DFT results

crystal; symmetry; functional; remark; ΔHf [eV atom⁻¹]; measured
tetragonal Sn₄Au₅; I4/m; r2SCAN; -; 0.0; -
cubic Bi₃Mg₄Li₄As; P4̄3m; PBEsol+D3; -; -0.5; -
monoclinic PdK₂SSe; Cm; AM05; doubtful: it includes the strain energy of another functional's geometry; -0.9; -
triclinic CaSi₂O₅; P1̄; r2SCAN; -; -3.1; formation enthalpy = -2483 kJ/mol (by high-temperature oxide melt calorimetry)